Relaxed structures from a DFT study of 2H-MoTe2 (P63/mmc) with F on 1% of the Te sites (2.6×10²⁰ cm⁻³); bulk layered crystal, periodic array of neutral dopants, at the undoped r2SCAN+rVV10 lattice

They can include metastable forms, forms that only their symmetry keeps from distorting, and reference structures, such as a clean host or a free molecule. Many lattices were held, and may come from another functional.

A doped cell (1 F, 50 Mo and 99 Te atoms, net moment 1 μB), relaxed in r2SCAN+rVV10 on the undoped crystal's lattice:
150
Lattice="0 0 -14.1809 8.8555 -15.3382 0 -8.8555 -15.3382 0" pbc="T T T"
Te 0.001 -26.582 -12.433
Te -1.77 -23.519 -12.43
Te 1.772 -23.52 -12.43
Te -3.542 -20.452 -12.43
Te 0.001 -20.452 -12.432
Te 3.544 -20.452 -12.432
Te -5.31 -17.385 -12.427
Te -1.771 -17.383 -12.431
Te 1.773 -17.383 -12.432
Te 5.315 -17.383 -12.43
Te -7.077 -14.32 -12.434
Te -3.539 -14.318 -12.427
Te 0.001 -14.315 -12.43
Te 3.543 -14.316 -12.43
Te 7.081 -14.319 -12.433
Te -5.314 -11.247 -12.428
Te -1.772 -11.248 -12.43
Te 1.771 -11.248 -12.431
Te 5.314 -11.248 -12.431
Te -3.543 -8.181 -12.431
Te 0 -8.18 -12.432
Te 3.542 -8.18 -12.431
Te -1.771 -5.112 -12.431
Te 1.771 -5.112 -12.43
Te -0.002 -2.045 -12.428
Mo 0.002 -28.632 -10.647
Mo -1.77 -25.566 -10.634
Mo 1.77 -25.565 -10.631
Mo -3.542 -22.497 -10.634
Mo 0.001 -22.497 -10.634
Mo 3.542 -22.497 -10.634
Mo -5.313 -19.429 -10.632
Mo -1.77 -19.429 -10.635
Mo 1.772 -19.429 -10.636
Mo 5.314 -19.428 -10.634
Mo -7.084 -16.36 -10.633
Mo -3.54 -16.362 -10.631
Mo 0.001 -16.361 -10.635
Mo 3.544 -16.361 -10.634
Mo 7.085 -16.359 -10.631
Mo -5.313 -13.294 -10.633
Mo -1.77 -13.293 -10.632
Mo 1.772 -13.293 -10.634
Mo 5.316 -13.293 -10.634
Mo -3.543 -10.226 -10.632
Mo 0 -10.225 -10.635
Mo 3.543 -10.226 -10.635
Mo -1.771 -7.158 -10.635
Mo 1.771 -7.158 -10.635
Mo 0 -4.09 -10.632
Te -0.001 -26.597 -8.84
Te -1.77 -23.521 -8.838
Te 1.771 -23.521 -8.836
Te -3.541 -20.451 -8.838
Te 0.001 -20.451 -8.839
Te 3.542 -20.451 -8.838
Te -5.314 -17.383 -8.835
Te -1.77 -17.384 -8.836
Te 1.772 -17.384 -8.839
Te 5.315 -17.382 -8.836
Te -7.091 -14.312 -8.84
Te -3.543 -14.316 -8.835
Te 0.001 -14.316 -8.838
Te 3.545 -14.316 -8.838
Te 7.094 -14.309 -8.84
Te -5.315 -11.25 -8.835
Te -1.771 -11.247 -8.836
Te 1.771 -11.248 -8.838
Te 5.314 -11.249 -8.839
Te -3.542 -8.18 -8.837
Te 0 -8.18 -8.838
Te 3.542 -8.181 -8.838
Te -1.771 -5.113 -8.837
Te 1.771 -5.113 -8.836
Te 0.001 -2.043 -8.835
Te -3.543 -22.502 -5.352
Te -0.006 -22.503 -5.36
Te 3.532 -22.508 -5.354
Te -1.775 -19.426 -5.354
Te 1.77 -19.428 -5.356
Te 5.318 -19.414 -5.354
Te -0.004 -16.358 -5.354
Te 3.545 -16.352 -5.36
Te 1.776 -13.289 -5.352
Te -1.773 -7.157 -5.35
Te -1.756 -25.605 -5.344
Te 1.711 -25.643 -5.331
Te -5.319 -19.418 -5.347
Te -3.56 -16.351 -5.326
Te -7.106 -16.282 -5.313
Te 7.123 -16.27 -5.331
Te -5.392 -13.313 -5.313
Te -1.783 -13.294 -5.347
Te 5.356 -13.285 -5.344
Te -3.567 -10.242 -5.335
Te -0.002 -10.226 -5.344
Te 3.559 -10.235 -5.337
Te 1.771 -7.155 -5.344
Te 0.001 -4.06 -5.335
F -0.296 -28.46 -4.742
Mo -1.77 -23.533 -3.561
Mo 1.752 -23.541 -3.567
Mo -3.54 -20.455 -3.555
Mo -0.002 -20.454 -3.56
Mo 3.538 -20.449 -3.562
Mo -1.768 -17.385 -3.552
Mo 1.773 -17.38 -3.56
Mo 5.323 -17.356 -3.567
Mo 0.005 -14.315 -3.555
Mo 3.556 -14.309 -3.561
Mo 1.774 -11.251 -3.551
Mo -3.549 -8.18 -3.556
Mo -0.002 -8.179 -3.55
Mo 3.546 -8.182 -3.551
Mo -1.775 -5.107 -3.556
Mo -0.049 -26.675 -3.524
Mo -5.333 -17.39 -3.535
Mo -3.546 -14.295 -3.535
Mo 7.137 -14.229 -3.524
Mo -5.347 -11.268 -3.539
Mo -1.773 -11.253 -3.549
Mo 5.336 -11.261 -3.534
Mo 1.775 -5.108 -3.549
Mo 0.001 -2.006 -3.539
Mo -7.017 -14.355 -3.388
Te 1.723 -25.582 -1.765
Te -3.536 -22.502 -1.759
Te -0.002 -22.502 -1.767
Te 3.527 -22.502 -1.77
Te -5.306 -19.443 -1.75
Te -1.769 -19.432 -1.758
Te 1.771 -19.428 -1.764
Te 5.311 -19.412 -1.77
Te -3.541 -16.361 -1.759
Te 0.004 -16.361 -1.758
Te 3.546 -16.356 -1.767
Te 7.076 -16.31 -1.765
Te -1.755 -13.292 -1.75
Te 1.779 -13.296 -1.759
Te -3.555 -10.225 -1.761
Te -0.001 -10.225 -1.755
Te 3.546 -10.228 -1.752
Te -1.778 -7.154 -1.759
Te 1.77 -7.157 -1.755
Te -0.007 -4.079 -1.761
Te 0.041 -28.655 -1.657
Te -1.751 -25.567 -1.745
Te -7.069 -16.414 -1.676
Te -5.259 -13.28 -1.676
Te 5.327 -13.309 -1.745

A doped cell (1 F, 50 Mo and 99 Te atoms, net moment 0.9 μB), relaxed in r2SCAN+rVV10 on the undoped crystal's lattice:
150
Lattice="0 0 -14.1809 8.8555 -15.3382 0 -8.8555 -15.3382 0" pbc="T T T"
Te 0 -26.579 -12.431
Te -1.771 -23.519 -12.429
Te 1.771 -23.519 -12.429
Te -3.543 -20.452 -12.431
Te 0 -20.452 -12.432
Te 3.543 -20.452 -12.431
Te -5.314 -17.383 -12.429
Te -1.772 -17.383 -12.432
Te 1.772 -17.383 -12.432
Te 5.314 -17.383 -12.429
Te -7.078 -14.319 -12.431
Te -3.543 -14.315 -12.429
Te 0 -14.314 -12.431
Te 3.543 -14.315 -12.429
Te 7.078 -14.319 -12.431
Te -5.314 -11.248 -12.431
Te -1.772 -11.248 -12.43
Te 1.772 -11.248 -12.43
Te 5.314 -11.248 -12.431
Te -3.543 -8.181 -12.43
Te 0 -8.18 -12.433
Te 3.543 -8.181 -12.43
Te -1.771 -5.112 -12.43
Te 1.771 -5.112 -12.43
Te 0 -2.045 -12.431
Mo 0 -28.631 -10.648
Mo -1.771 -25.566 -10.632
Mo 1.771 -25.566 -10.632
Mo -3.542 -22.497 -10.633
Mo 0 -22.496 -10.633
Mo 3.542 -22.497 -10.633
Mo -5.314 -19.428 -10.633
Mo -1.771 -19.428 -10.635
Mo 1.771 -19.428 -10.635
Mo 5.314 -19.428 -10.633
Mo -7.086 -16.359 -10.632
Mo -3.542 -16.361 -10.633
Mo 0 -16.361 -10.635
Mo 3.542 -16.361 -10.633
Mo 7.086 -16.359 -10.632
Mo -5.315 -13.292 -10.632
Mo -1.772 -13.293 -10.633
Mo 1.772 -13.293 -10.633
Mo 5.315 -13.292 -10.632
Mo -3.544 -10.226 -10.633
Mo 0 -10.225 -10.635
Mo 3.544 -10.226 -10.633
Mo -1.77 -7.158 -10.635
Mo 1.77 -7.158 -10.635
Mo 0 -4.088 -10.633
Te 0 -26.597 -8.839
Te -1.77 -23.522 -8.837
Te 1.77 -23.522 -8.837
Te -3.542 -20.451 -8.838
Te 0 -20.45 -8.839
Te 3.542 -20.451 -8.838
Te -5.315 -17.381 -8.837
Te -1.77 -17.384 -8.839
Te 1.77 -17.384 -8.839
Te 5.315 -17.381 -8.837
Te -7.094 -14.31 -8.839
Te -3.545 -14.315 -8.837
Te 0 -14.316 -8.838
Te 3.545 -14.315 -8.837
Te 7.094 -14.31 -8.839
Te -5.316 -11.249 -8.835
Te -1.771 -11.247 -8.837
Te 1.771 -11.247 -8.837
Te 5.316 -11.249 -8.835
Te -3.542 -8.181 -8.837
Te 0 -8.18 -8.838
Te 3.542 -8.181 -8.837
Te -1.77 -5.113 -8.837
Te 1.77 -5.113 -8.837
Te 0 -2.043 -8.835
Te -3.535 -22.509 -5.352
Te 0 -22.504 -5.363
Te 3.535 -22.509 -5.352
Te -5.321 -19.416 -5.352
Te -1.773 -19.429 -5.357
Te 1.773 -19.429 -5.357
Te 5.321 -19.416 -5.352
Te -3.549 -16.357 -5.363
Te 0 -16.359 -5.357
Te 3.549 -16.357 -5.363
Te -1.786 -13.292 -5.352
Te 1.786 -13.292 -5.352
Te -1.712 -25.643 -5.318
Te 1.712 -25.643 -5.318
Te -7.124 -16.27 -5.318
Te 7.124 -16.27 -5.318
Te -5.411 -13.304 -5.318
Te 5.411 -13.304 -5.318
Te -3.574 -10.244 -5.338
Te 0 -10.229 -5.343
Te 3.574 -10.244 -5.338
Te -1.774 -7.156 -5.343
Te 1.774 -7.156 -5.343
Te 0 -4.054 -5.338
F 0 -28.631 -4.737
Mo -1.756 -23.525 -3.557
Mo 1.756 -23.525 -3.557
Mo -3.543 -20.452 -3.56
Mo 0 -20.455 -3.562
Mo 3.543 -20.452 -3.56
Mo -5.311 -17.367 -3.557
Mo -1.775 -17.381 -3.562
Mo 1.775 -17.381 -3.562
Mo 5.311 -17.367 -3.557
Mo -3.556 -14.326 -3.557
Mo 0 -14.314 -3.56
Mo 3.556 -14.326 -3.557
Mo -1.782 -11.253 -3.552
Mo 1.782 -11.253 -3.552
Mo -3.552 -8.187 -3.552
Mo 0 -8.18 -3.55
Mo 3.552 -8.187 -3.552
Mo -1.77 -5.101 -3.552
Mo 1.77 -5.101 -3.552
Mo 0 -26.73 -3.477
Mo -7.209 -14.244 -3.477
Mo 7.209 -14.244 -3.477
Mo -5.346 -11.267 -3.529
Mo 5.346 -11.267 -3.529
Mo 0 -2.007 -3.529
Te -3.533 -22.498 -1.763
Te 0 -22.496 -1.759
Te 3.533 -22.498 -1.763
Te -5.311 -19.42 -1.763
Te -1.77 -19.428 -1.765
Te 1.77 -19.428 -1.765
Te 5.311 -19.42 -1.763
Te -3.542 -16.361 -1.759
Te 0 -16.362 -1.765
Te 3.542 -16.361 -1.759
Te -1.778 -13.3 -1.763
Te 1.778 -13.3 -1.763
Te -3.555 -10.233 -1.751
Te 0 -10.23 -1.759
Te 3.555 -10.233 -1.751
Te -1.775 -7.155 -1.759
Te 1.775 -7.155 -1.759
Te 0 -4.076 -1.751
Te -1.735 -25.569 -1.748
Te 1.735 -25.569 -1.748
Te -7.071 -16.327 -1.748
Te 7.071 -16.327 -1.748
Te -5.336 -13.322 -1.748
Te 5.336 -13.322 -1.748
Te 0 -28.631 -1.556
